At the rev-vdW-DF2 level, NbFeSe4 (No. 187) shows an average DOS within approximately ±0.2 eV of the Fermi level of 0.726 states/eV per atom, an electron spin polarization in an energy window around E_F of -15.54 % and a largest local spin magnetic moment μ_spin of 1.576 μB.
According to PBE+D3(BJ), NbMoSSe3 (P3m1) has an average DOS within approximately ±0.2 eV of the Fermi level of 0.487 states/eV per atom.
At the LDA (VWN) level, PbCuZr (No. 194) (remark: doubtful) shows an average DOS within approximately ±0.2 eV of the Fermi level of 0.357 states/eV per atom.
According to DFT-PBEsol, AgO (No. 131) (-0.75% biaxial strain parallel to (001)) has an average DOS within approximately ±0.2 eV of the Fermi level of 0.449 states/eV per atom, a Fermi-surface average of v_F of 3.549 10⁵ m/s, a strain energy per atom of 0.668 meV per atom and an average in-plane stress (σ_xx + σ_yy)/2 (tensile > 0) of -0.786 GPa.
According to DFT-PBEsol, BiTiCa2O6 (No. 225) has an average DOS within approximately ±0.2 eV of the Fermi level of 0.191 states/eV per atom.
At the DFT-PBE level, EuTiO3 (Pm-3m) (-1% uniaxial strain along [110]) (remark: doubtful) shows an average DOS within approximately ±0.2 eV of the Fermi level of 0.772 states/eV per atom and an electron spin polarization in an energy window around E_F of 73.67 %.
At the rVV10 level, MoVCl6 (No. 162) (+1% biaxial strain parallel to (10-10)) shows an average DOS within approximately ±0.2 eV of the Fermi level of 0.579 states/eV per atom, an electron spin polarization in an energy window around E_F of 77.02 %, a largest local spin magnetic moment μ_spin of 1.480 μB, a strain energy per atom of 1.031 meV per atom and an average in-plane stress (σ_xx + σ_yy)/2 (tensile > 0) of 0.545 GPa.
At the PW91+U level, WHfEuKO6 (No. 216) (remark: doubtful) shows an average DOS within approximately ±0.2 eV of the Fermi level of 0.205 states/eV per atom and an electron spin polarization in an energy window around E_F of 0.70 %.
According to DFT-PBEsol, VNb4C2N3 (No. 8) (-3% biaxial strain parallel to (001)) has an average DOS within approximately ±0.2 eV of the Fermi level of 0.460 states/eV per atom, a strain energy per atom of 38.75 meV per atom and an average in-plane stress (σ_xx + σ_yy)/2 (tensile > 0) of -20.70 GPa.
At the DFT-PBEsol level, V2Ti2HfN5 (No. 71) shows an average DOS within approximately ±0.2 eV of the Fermi level of 0.629 states/eV per atom.
At the revPBE level, MoWO6 (No. 123) (remark: doubtful) shows an average DOS within approximately ±0.2 eV of the Fermi level of 0.117 states/eV per atom.
At the DFT (LDA) level, Al2W3Nb3 (No. 25) shows an average DOS within approximately ±0.2 eV of the Fermi level of 0.863 states/eV per atom.
According to DFT-PBEsol, TaTiPb2O6 (No. 123) (uniaxial [110] strain of -0.8%) has an average DOS within approximately ±0.2 eV of the Fermi level of 0.290 states/eV per atom, a strain energy per atom of 0.297 meV per atom and a uniaxial stress (tension positive) of -1.038 GPa.
According to DFT-PBEsol, CoWSi (No. 151) has an average DOS within approximately ±0.2 eV of the Fermi level of 0.779 states/eV per atom.
According to DFT-PBEsol, RhPt7 (No. 38) (keeping the Ru7Rh lattice) has an average DOS within approximately ±0.2 eV of the Fermi level of 1.816 states/eV per atom.
At the rSCAN level, MoCr2ZrN4 (No. 156) (remark: not the ground state) shows an average DOS within approximately ±0.2 eV of the Fermi level of 0.370 states/eV per atom, an electron spin polarization in an energy window around E_F of 14.17 % and a largest local spin magnetic moment μ_spin of 2.758 μB.
According to rev-vdW-DF2, Ga2Se2Te (No. 160) has an average DOS within approximately ±0.2 eV of the Fermi level of 0.305 states/eV per atom.
According to DFT-PBEsol, NbMo (Pm-3m) has an average DOS within approximately ±0.2 eV of the Fermi level of 0.601 states/eV per atom and a Fermi-surface average of v_F of 8.237 10⁵ m/s.
At the DFT-PBEsol level, Ni2LaGe2 (No. 139) shows an average DOS within approximately ±0.2 eV of the Fermi level of 0.783 states/eV per atom.
According to DFT (LDA), AlZr2C MAX phase (No. 194) (uniaxial [0001] strain of +1%) has an average DOS within approximately ±0.2 eV of the Fermi level of 0.352 states/eV per atom.
At the DFT-PBE level, Sr2SnMnO6 (P4/mmm) (remark: not the ground state; doubtful) shows an average DOS within approximately ±0.2 eV of the Fermi level of 0.123 states/eV per atom and an electron spin polarization in an energy window around E_F of 60.38 %.
At the DFT-PBE level, VPdGe (P4/nmm) shows an average DOS within approximately ±0.2 eV of the Fermi level of 0.965 states/eV per atom.
According to WC, Hg2STe (No. 160) has an average DOS within approximately ±0.2 eV of the Fermi level of 0.082 states/eV per atom.
Experimentally, In (I4/mmm) at ambient pressure has a plasma energy of 10.9 eV (unrestricted Drude plus two-Lorentz fit). According to WC, In (No. 139) (4 GPa) (remark: doubtful: it relaxed to a cell whose proportions differ from the given one's by over 8%) has an average DOS within approximately ±0.2 eV of the Fermi level of 0.410 states/eV per atom, a Fermi-surface average of v_F of 16.09 10⁵ m/s, an unscreened plasma energy averaged over polarisation directions of 11.26 eV, a Drude ħω_p (ab-plane component) of 11.07 eV, a Drude ħω_p (c-axis component) of 11.62 eV and a direction-averaged ρλ of 6.661 10⁻¹⁶ Ω m².
At the AM05 level, MoVSi2 (No. 47) shows an average DOS within approximately ±0.2 eV of the Fermi level of 0.686 states/eV per atom and a Fermi-surface average of v_F of 4.913 10⁵ m/s.
At the DFT-PBE level, MgFeO3 (R-3) (+1% biaxial strain in the (0001) plane) (remark: doubtful: the average over energy may be far from the value at the Fermi level itself, and can even change the other way) shows an average DOS within approximately ±0.2 eV of the Fermi level of 0.594 states/eV per atom.
According to DFT-PBEsol, Al4NiAg3 (No. 146) has an average DOS within approximately ±0.2 eV of the Fermi level of 0.272 states/eV per atom.
According to DFT (r2SCAN), Ag3As (No. 25) (-2% biaxial strain parallel to (001)) has an average DOS within approximately ±0.2 eV of the Fermi level of 0.278 states/eV per atom, a Fermi-surface average of v_F of 8.344 10⁵ m/s, a strain energy per atom of 4.506 meV per atom and an average in-plane stress (σ_xx + σ_yy)/2 (tensile > 0) of -2.047 GPa.
At the DFT-PBE level, IrPd (P-3m1) (on the lattice of NiPd) shows an average DOS within approximately ±0.2 eV of the Fermi level of 1.062 states/eV per atom.
According to revPBE, rocksalt ScSb (No. 225) has an average DOS within approximately ±0.2 eV of the Fermi level of 0.179 states/eV per atom and a Fermi-surface average of v_F of 6.403 10⁵ m/s.
According to DFT (LDA), WC-type MoC ([1-100], [11-20] shear strain component = +1.5%) has an average DOS within approximately ±0.2 eV of the Fermi level of 0.214 states/eV per atom and a Fermi-surface average of v_F of 5.589 10⁵ m/s.
According to DFT-PBE, NbMo2ZrN4 (No. 65) has an average DOS within approximately ±0.2 eV of the Fermi level of 0.623 states/eV per atom.